Computed values

As4Se3Te3 (space group No. 8) by r2SCAN+D3(BJ) → calculated band gap 0.50 eV [measured: As2Se1.5Te1.5 (alloy, amorphous): optical gap 0.94 eV (optical absorption edge)]
CaNi3 (space group No. 166) by PBEsol+DMFT → maximum long-time d-shell magnetic moment in the paramagnetic phase 0.245 Bohr magnetons, max. instantaneous d moment 1.004 Bohr magnetons, quasiparticle mass enhancement 1.894
Al4PAs2Sb (space group No. 115), cell parameters taken from Ga4PAs2Sb by hybrid DFT (HSE06) → calculated minimum direct band gap 1.653 eV
Zn4S3Te (space group No. 38) by Stillinger-Weber (force field) (remark: without LO-TO splitting) → highest optical phonon frequency at Γ 441 cm⁻¹
YAlN2 (space group No. 156) by DFT (LDA) (remark: doubtful: it includes the strain energy of another functional's geometry) → formation energy from the elements -1.50 eV/atom
Cu2InGaTe4 (space group No. 121) by MACE-MPA-0 (machine-learned potential) → frequency of the lowest Γ-point optical mode (negative values denote imaginary frequencies) 49.62 cm⁻¹
O (space group No. 12) by DD-PBE0 → calculated minimum direct band gap 3.074 eV
Ru4Zr3Ge (space group No. 229) by hybrid DFT (HSE06) → longitudinal sound speed in the polycrystalline material 6.058 km/s, aggregate shear-wave velocity VS 3.353 km/s, θD^el 441.1 K
Sc2InAl2N5 (space group No. 166), at 12 GPa by DFT-PBEsol (remark: without LO-TO splitting) → highest optical phonon frequency at Γ 750 cm⁻¹
V5Mo (space group No. 164) by DFT (r2SCAN) → cell length a 4.253 Å, c-axis lattice parameter 5.214 Å, calculated density 7.131 g/cc, average nearest-neighbor distance 2.561 Å, min. V–1NN distance 2.546 Å, longest V bond length in the first coordination shell 3.051 Å
SrMgOTe (space group No. 186) by HISS → me* 0.31 m_0
Ga2SiTe (space group I-42d), -2% uniaxial strain along [001] by hybrid DFT (HSE06) → calculated band gap 1.36 eV
Ba2ZrMnO6 (space group No. 225) by SCAN (remark: not the ground state; doubtful: it includes the strain energy of another functional's geometry) → formation energy from the elements -3.18 eV/atom
CdZn2Se3 (space group No. 157), cell parameters taken from CdZn2S3 by DFT-PBEsol → calculated band gap 1.32 eV
Ba2HfZrAu4Ga4 (space group Imm2) by r2SCAN+SOC → calculated band gap 0.00 eV
CsVOBr3Cl (space group No. 1) by rVV10 → B0 13 GPa
CaPtAl3 (space group No. 107) by DFT-PBEsol → bulk resistivity at room temperature 12.5 uOhm cm
Sc2Ni3Pt (space group No. 166) by DFT (LDA) (remark: doubtful: it includes the strain energy of another functional's geometry) → formation energy from the elements -0.72 eV/atom
TeO3 (space group No. 182) by TM → volume 11.0 Å³/atom [measured: TeO3 (R-3c): volume 11.27 Å³/atom (diffraction)]
PtPd2Si4 (space group No. 166), at 3 GPa by DFT (r2SCAN) → density of electronic states g(E) within roughly 0.2 eV on either side of the Fermi level 0.316 states/eV per atom
GaAl3As4 (space group No. 156) by hybrid DFT (HSE06) → calculated minimum direct band gap 1.902 eV [measured: Ga0.25Al0.75As (alloy, F-43m): smallest direct gap 2.42 eV (300 K, Schottky barrier photoresponse)]
Mg5ZnS3Se3 (space group No. 146) by DFT-PBEsol → frequency of the lowest Γ-point optical mode (negative values denote imaginary frequencies) 63.52 cm⁻¹
CaAuZn2Si (space group I4mm), -3.6% uniaxial strain along [100] by DFT (LDA) → volume 17.4 Å³/atom
MnPt5Fe2 (space group No. 139) by PET-OMat-S (machine-learned potential) (remark: not the ground state) → isotropic shear modulus μ (Hill approximation) 79.61 GPa, E_VRH 211.4 GPa, second-order elastic constant C11 316.1 GPa, second-order elastic constant C12 106.0 GPa, second-order elastic constant C13 177.0 GPa, second-order elastic constant C33 299.3 GPa